DFT results

With r²SCAN, we obtain for Zn9Co2K (P6/mmm) a volume of 17.3 Å³/atom. With PBE, we obtain for Mn3Co (P4/mmm) (remark: doubtful) a volume of 11.7 Å³/atom. Calculations on GaAgPtMg (F-43m) (under 8 GPa) with optB88-vdW yield a volume of 15.8 Å³/atom. Calculations on NbHfO4 (P4/mmm) with PBE yield a volume of 10.7 Å³/atom. With PBEsol, we obtain for NbTaLa2O8 (P2) a volume of 13.5 Å³/atom. Calculations on WTaO4 (I41md) with PET-OMat-S (machine-learned potential) (remark: doubtful: it relaxed to a cell whose proportions differ from the given one's by over 8%) yield a volume of 12.6 Å³/atom. Calculations on In4Sb3As (Amm2) with MACE-MPA-0 (machine-learned potential) yield a volume of 34.5 Å³/atom. Calculations on Nb2AsP (Imm2) ((001) in-plane biaxial strain of -0.75%) with PET-OMat-S (machine-learned potential) yield a volume of 16.9 Å³/atom. Calculations on zinc-blende boron monoarsenide with PET-MAD-S 1.6 (machine-learned potential) yield a volume of 13.7 Å³/atom. As measured, BAs (F-43m) has a volume of 13.63 Å³/atom (diffraction). With GFN1-xTB (tight binding), we obtain for SnGe5 (I-4m2) a volume of 25.5 Å³/atom. With PBEsol, we obtain for L12 Fe3Pt (Pm-3m) a volume of 12.3 Å³/atom. Experimentally, it has a volume of 12.97 Å³/atom (diffraction). Calculations on Al3NSb2 (P3m1) ((0001) in-plane biaxial strain of -2.4%) with MACE-MPA-0 (machine-learned potential) (remark: doubtful: it relaxed to a cell whose proportions differ from the given one's by over 8%) yield a volume of 21.2 Å³/atom. With r²SCAN, we obtain for GeSiC2 (P3m1) a volume of 11.1 Å³/atom. With PBE+U, we obtain for MnCd3Rb4F12 (R-3m) a volume of 18.7 Å³/atom. With Tersoff (force field), we obtain for SiGe (P-6m2) (+0.8% biaxial strain in the (0001) plane) a volume of 21.5 Å³/atom. With rigid-ion Morse (force field), we obtain for Si2GeO6 (C222) ((001) in-plane biaxial strain of +2%) a volume of 15.1 Å³/atom. Calculations on Al2PAs (R3m) (+1% uniaxial strain parallel to [0001]) with MACE-MPA-0 (machine-learned potential) yield a volume of 22.0 Å³/atom. With MACE-MPA-0 (machine-learned potential), we obtain for Al3InSb4 (Pmm2) ((100) in-plane biaxial strain of -1.5%) a volume of 30.7 Å³/atom. Calculations on ZrHfGe2O8 (Pmmm) with PET-OMat-S (machine-learned potential) yield a volume of 11.5 Å³/atom. Calculations on NbFe3Li3O8 (R-3m) (-1.5% uniaxial strain parallel to [0001]) with PET-OMat-S (machine-learned potential) yield a volume of 10.5 Å³/atom. With SevenNet-0 (machine-learned potential), we obtain for TiSnBa2O6 (P4mm) (relaxed from Pm) a volume of 14.1 Å³/atom. Calculations on Ge3Si3N8 (P-6) (+1% uniaxial strain parallel to [0001]) with PBEsol yield a volume of 11.4 Å³/atom. With PBE, we obtain for PbSn (R-3m) a volume of 30.1 Å³/atom. With CHGNet 0.3.0 (machine-learned potential), we obtain for hexagonal erbium disilicide ((0001) in-plane biaxial strain of -3%) a volume of 18.4 Å³/atom. Calculations on CaCu5-type Cu5Sr with PET-OMat-S (machine-learned potential) yield a volume of 16.1 Å³/atom. In experiments on it, the volume is 16.21 Å³/atom (diffraction). Calculations on SnGeHf2O8 (Cmm2) with SevenNet-0+D3(BJ) (machine-learned potential) yield a volume of 11.8 Å³/atom. Calculations on Al2SeS (P-3m1) with PBE+D3(BJ) (remark: doubtful) yield a volume of 22.9 Å³/atom. With MACE-MPA-0 (machine-learned potential), we obtain for TaTiBa2O6 (P4/mmm) ((110) in-plane biaxial strain of -1%) a volume of 13.6 Å³/atom. Calculations on ZrHfCl8 (P2) with PET-MAD-S 1.6+D3(BJ) (machine-learned potential) yield a volume of 27.3 Å³/atom. With LDA, we obtain for PtSTe (P3m1) a volume of 19.7 Å³/atom. With PBEsol, we obtain for Sr4BiSb (Cmmm) a volume of 37.1 Å³/atom. Calculations on TiSiC2 (P3m1) with PBEsol yield a volume of 11.6 Å³/atom.